Simulation summary

kesterite-type MgCu2SnSe4, [110]–[001] shear strain: +4.5%; B3LYP; calculated smallest direct gap: 1.175 eV
Ir5RhSi4 (C2/m), (001) biaxial strain, ε = +1.2%; PET-OMat-S (machine-learned potential); mean atomic volume: 14.7 Å³ per atom
Ga6AlP5As2 (R3m), constrained to the In6AlP5As2 lattice; r²SCAN; mean nearest-neighbour (NN) spacing: 2.532 Å; mean distance between the gallium site and the 4 closest atoms: 2.556 Å
Ga4TeSe5 (P1); PET-OMat-S (machine-learned potential); formation energy from the elements: -0.53 eV per atom
ZrTiN2O (C2/m); PBEsol (remark: doubtful); mean electronic dielectric constant ε_∞: 10.75; polarization-averaged long-wavelength refractive index: 3.279
CrSeTe (P3m1); HSE03; calculated bandgap energy: 0.00 eV
AgBiSBr2 (Cmcm); PBEsol (remark: without LO-TO splitting); maximum zone-center phonon frequency (no LO-TO splitting): 281 cm-1
ScCuSe2 (P-421m), on the lattice of ScCuS2; r²SCAN (remark: doubtful); mean electronic dielectric constant ε_∞: 11.74; polarization-averaged long-wavelength refractive index: 3.427
MgCd3S4 (P-43m); r²SCAN+D4; mean electronic dielectric constant ε_∞: 4.947; polarization-averaged long-wavelength refractive index: 2.224; signed birefringence (n_ε − n_ω): 0.000
Ca4Au (Pm-3m), constrained to the Ca4Ni lattice; HSE06; average DOS within approximately ±0.2 eV of the Fermi level: 0.954 states/eV per atom
α-cristobalite germanium dioxide; r²SCAN (remark: without LO-TO splitting); maximum zone-center phonon frequency (no LO-TO splitting): 948 cm-1 [measured: GeO2 (rutile, P42/mnm): highest zone-centre phonon 870 cm⁻¹ (single crystal, B2g, Raman)]
zinc sulfide (P3m1), (10-10) biaxial strain, ε = -1%; r²SCAN; mean atomic volume: 19.3 Å³ per atom [measured: unstrained ZnS (4-layer polytype, P63mc): volume 19.81 Å³/atom (diffraction)]
K2AgOBr (P4/mmm); GAM; softest optical mode frequency at q = 0 (negative if unstable): 45.30 cm-1; mean electronic dielectric constant ε_∞: 3.398; polarization-averaged long-wavelength refractive index: 1.843; signed birefringence (n_ε − n_ω): 0.232
Ca2AuAl7 (P4mm); SG4; mean atomic volume: 20.1 Å³ per atom
Na2MgSiTe4 (I-42m), constrained to the Na2MgSiSe4 lattice; MACE-MPA-0 (machine-learned potential); softest optical mode frequency at q = 0 (negative if unstable): 53.95 cm-1
TiW2Pt2Al3 (P4mm); PBEsol; formation energy from the elements: -0.42 eV per atom
ordered CrAl0.5Ga0.5S3 (Cm); r²SCAN+rVV10; electron band mass: 1.01 mₑ
tantalum pentoxide (C2/m), (100) biaxial strain, ε = +1%; r²SCAN; strain energy per atom: 1.639 meV atom⁻¹; mean in-plane normal stress in the tension-positive convention: 1.488 GPa
AgGaSe2O8 (C2/m); r²SCAN; mean atomic volume: 13.3 Å³ per atom
tin disulfide (R-3m); HSE06+D3(BJ) (remark: without LO-TO splitting); maximum zone-center phonon frequency (no LO-TO splitting): 377 cm-1 [measured: SnS2 (P-3m1): highest zone-centre phonon 339 cm⁻¹ (single crystal, room-temperature far-infrared reflectivity)]
BeNaAgSiSe4 (I-4); PBEsol (remark: without LO-TO splitting); maximum zone-center phonon frequency (no LO-TO splitting): 501 cm-1
RbKTl2Cl4 (P2/m); PBEsol; formation energy from the elements: -1.48 eV per atom
Sc3Co6AlIn2 (C2/m); PET-OMat-S (machine-learned potential) (remark: without LO-TO splitting); maximum zone-center phonon frequency (no LO-TO splitting): 308 cm-1
I4BrCl (P1); HSE06+D3(BJ); mean atomic volume: 38.6 Å³ per atom
ordered Cs1.5Li1.5Sb (R-3m); WC (remark: doubtful); m_h* (harmonic average over directions): 1.272 mₑ
K4BeAs2 (R-3m); PBEsol; softest optical mode frequency at q = 0 (negative if unstable): 39.91 cm-1
RbNaSe (P4/nmm); r²SCAN+D4; ε_s: 7.6
Y2TiAlC (P4/mmm); LDA; average DOS within approximately ±0.4 eV of the Fermi level: 0.767 states/eV per atom; highest zone-center phonon frequency of the computed cell: 530.4 cm-1; isotropic shear modulus μ (Hill approximation): 76.67 GPa; Young's modulus (Voigt–Reuss–Hill average): 185.6 GPa; VRH Poisson's ratio: 0.211; polycrystalline P-wave velocity: 6.761 km s⁻¹
chalcopyrite CuGaSe2 (I-42d), +1.6% uniaxial strain along [100]; HSE06; softest optical mode frequency at q = 0 (negative if unstable): 63.41 cm-1
LiZnNO4 (I-4); HSE06; softest optical mode frequency at q = 0 (negative if unstable): 149.1 cm-1
CaLaAuIn (F-43m); SOGGA; bulk elastic modulus: 58 GPa
Lu2InSn3O6 (C2/m), (010) biaxial strain, ε = -3%; r²SCAN+SOC (remark: doubtful); strain energy per atom: 22.17 meV atom⁻¹